First-principles data

We ran DFT-r2SCAN on Cr1 P1 S4 (C2/m, monoclinic) and found that its largest local magnetic moment (spin contribution) is 2.992 μB. In the lab, it shows an ordered moment of 2.8 μB (for Cr, 3 K, neutron powder diffraction).